Crystal	Space group	System	Theory	Result	observed
Li2AgIn	F-43m	-	vdW-DF-cx	B_0 51 GPa	-
Ti5Mo4Al	P4/mmm	-	r2SCAN+SOC	volume 15.9 Å3/atom	-
MoNi3Co2	P-6m2	-	PBEsol	volume 11.4 Å3/atom	-
C6Cl2N4S2	P21/c	at 2 GPa	DD-RSH-CAM	calculated energy gap 2.54 eV	-
BaPd5	P6/mmm	-	r²SCAN	volume 19.4 Å3/atom	-
Sn3S4Te2	P3m1	+2% biaxial strain in the (0001) plane, other dimensions held	rev-vdW-DF2	DOS within ~0.2 eV of E_F 0.310 states/eV per atom; energy difference ΔE with respect to the unstrained lattice 6.969 meV per atom; average of the two in-plane principal stresses (tension taken as positive) 2.119 GPa	-
C3H20Cl2N2O5Pt	P-1	at 2 GPa	r2SCAN+D3(BJ)	unit cell dimension a 6.135 angstrom; lattice parameter c 12.70 angstrom; density 2.687 g/cm^3; ⟨d_NN⟩ 1.135 angstrom; minimum first-shell coordination distance d_min of Pt 1.992 angstrom; maximum first-shell Pt–neighbour separation r_max 2.579 angstrom	C3H20Cl2N2O5Pt (P-1): a = 6.197, b = 8.163, c = 12.978 Å (single crystal, 150 K, single-crystal X-ray diffraction, on the paper's own axes)
PtAg3	I4/mmm	-	PET-OMat-S (machine-learned potential)	elastic tensor component C44 52.90 GPa; ν_H 0.370; speed of sound (longitudinal, polycrystalline) 3.612 km/s; polycrystalline transverse sound velocity 1.639 km/s; Debye characteristic temperature from elastic data 213.7 K	-
Ca3SiO	Imma	-2% [100] uniaxial strain	HSEsol	calculated energy gap 0.49 eV	unstrained Ca3SiO (Imma): band gap = 0.87 eV (powder, diffuse reflectance)
CaAl2S4	I422	-	GW (G0W0@r2SCAN)	calculated energy gap 5.42 eV	CaAl2S4 (Fddd): band gap = 4.63 eV (single crystal, 300 K, optical energy gap)
Hf3Ti3GeSi2	P-62m	-	r²SCAN	volume 17.3 Å3/atom	-
TiNbSi4	F222	-2.4% [010] uniaxial strain	LDA	DOS within ~0.2 eV of E_F 0.257 states/eV per atom	-